r²SCAN gives GaS (Fm-3m, #225) a density of states at the Fermi level of 0.438 states/eV per atom and a mean Fermi velocity of 8.361 10⁵ m/s.
GLLB-SC gives Al3SbAs2 (P3m1) (-4.5% biaxial strain in the (0001) plane) a hole mass (harmonic mean over directions) of 0.268 m_e.
HSE gives a 2D form of ZrSnSe4 a calculated band gap of 0.00 eV.
GGA-PBEsol predicts that ordered Ge0.5Si0.5C (P3m1, #156) (remark: without LO-TO splitting) has a top optical phonon of 798 cm-1.
PBE0@PBE predicts that paraelectric LiNbO3 (R-3c) has a calculated smallest direct gap of 5.242 eV. Experimentally, LiNbO3 (R3c) has a smallest direct gap of 4.12 eV (optical absorption).
mBJ gives MgZnO2 (R-3m) (-2.4% uniaxial strain along [1-100]) a calculated smallest direct gap of 4.807 eV. When MgZnO2 (alloy, P63mc) is measured, the band gap is 4.5 eV (film).
optB88-vdW predicts that Sc2TiAlO6 (P4/mmm) has a density of states within about 0.2 eV of the Fermi level of 0.450 states/eV per atom.
GGA-PBEsol gives InAl5Sb6 (P3m1, #156) (remark: doubtful) a mean electronic relative permittivity of 12.52 and a long-wavelength refractive index (mean over directions) of 3.538.
HSE06@PBE predicts that SiO2 (I4_1/amd, #141) has a calculated band gap of 7.86 eV. When SiO2 (amorphous, fused silica) is measured, the band gap is 9.0 eV (298 K).
GLLB-SC predicts that MgHg2BeS4 (P3m1) has a hole mass (harmonic mean over directions) of 0.501 m_e.
GFN1-xTB (tight binding) gives W2MoS3Se3 (Cm, #8) ((001) in-plane biaxial strain of -0.8%) an energy relative to the unstrained cell of 1.032 meV/atom and a mean in-plane stress, positive in tension of -1.178 GPa.
GGA-PBEsol gives alpha-V2O5 (Pmmn) a calculated smallest direct gap of 2.084 eV. Measurements on it find a smallest direct gap of 2.3 eV (powder, diffuse reflectance).
r2SCAN+rVV10 predicts that Pd2V2GeSi3 (Pm) (remark: doubtful: it includes the strain energy of another functional's geometry) has an energy of formation of -0.34 eV/atom.
PW91 gives NbRu2Mn (Fm-3m, #225) a density of states within about 0.2 eV of the Fermi level of 0.742 states/eV per atom, a mean Fermi velocity of 3.416 10⁵ m/s, a spin polarisation near the Fermi level of 66.72 % and a largest spin moment on one atom of 3.381 μB.
GGA-PBEsol gives ordered HgS0.8Se0.2 (I-4m2, #119) an elastic constant C44 of 22.99 GPa, a Poisson's ratio (Hill average) of 0.380, a longitudinal speed of sound in a polycrystal of 3.198 km/s, a transverse speed of sound in a polycrystal of 1.408 km/s and an elastic Debye temperature of 159.4 K.
GGA-PBE predicts that AlPb2NbO6 (Amm2) (Amm2 order with 67% unlike pairs) has a density of 8.280 g/cm³, a mean distance to the nearest neighbour of 2.062 Å, a lattice constant a of 4.035 Å, a lattice constant b of 7.908 Å and a lattice constant c of 7.921 Å.
SCAN predicts that La3Y3TaNbO14 (P1, #1) ((001) in-plane biaxial strain of -0.8%) (remark: doubtful) has a mean electron mass of 1.78 m_e.
GGA-PBE gives HgZnSSe (R3m) a volume of 25.4 Å³/atom.
rev-vdW-DF2 predicts that H2SeO4 (P2_12_12_1, #19) has a volume of 11.3 Å³/atom. Measurements on it find a volume of 11.54 Å³/atom (diffraction).
GGA-PBEsol gives B3AsSb2 (I-4m2, #119) (remark: doubtful) a static permittivity of 11.6.
PBE+U predicts that K2ZnVO4 (Cmc2_1, #36) has a net moment of 0.12 μB/atom.
GGA-PBEsol predicts that Mn2PtNiSb2 (P-62m, #189) has a volume of 16.8 Å³/atom.
PBE+D3(BJ) predicts that Mo4SSe3Te4 (P3m1, #156) ((0001) in-plane biaxial strain of +1.6%) has a calculated band gap of 0.00 eV.
LDA gives a 2D form of As2Se3 (uniaxial Δa/a0 = +2.4%, with a the shortest lattice vector) a lattice constant a of 3.777 Å, a lattice constant b of 9.142 Å, a mean distance to the nearest neighbour of 2.507 Å, a height between the outermost atoms of 5.617 Å, a shortest distance from Se to its first shell of neighbours of 2.421 Å and a longest distance from Se to its first shell of neighbours of 2.973 Å.
SevenNet-l3i5 (machine-learned potential) gives Li2SbAsO6 (R-3, #148) (R-3 chemical order, 0% hetero-pairs) an energy relative to the R3 order of 20.63 meV/atom.
rev-vdW-DF2 predicts that Ru2RhAl3 (Pmmm, #47) (remark: doubtful: it includes the strain energy of another functional's geometry) has an energy of formation of -0.81 eV/atom.
r²SCAN predicts that ScYO3 (R3c, #161) (-2.25% [0001] uniaxial strain) has a mean electron mass of 1.05 m_e.
MACE-MPA-0 (machine-learned potential) gives NaLiTa2O6 (R3) a lowest optical phonon at the zone centre (negative if imaginary) of 99.34 cm⁻¹.
HSE06@PBE predicts that ordered ZnSe0.5Te0.5 (R3m, #160) (+3% [0001] uniaxial strain) has a calculated smallest direct gap of 1.218 eV. Measurements on unstrained ZnSe0.5Te0.5 (alloy, F-43m) find a band gap of 2.12 eV.
GGA-PBE predicts that ZnIn2Se4 (Fd-3m, #227) (remark: doubtful: it includes the strain energy of another functional's geometry) has an energy relative to the Aem2 structure of 51.7 meV/atom.
HSE06@PBE gives ordered W0.5Mo0.5Te2 (P-6m2, #187) ((0001) in-plane biaxial strain of +3%) a calculated band gap of 0.87 eV.
mBJ gives MgZn2Te3 (Imm2, #44) (+3% equibiaxial strain in (001), other strain components zero) a mean electron mass of 0.19 m_e.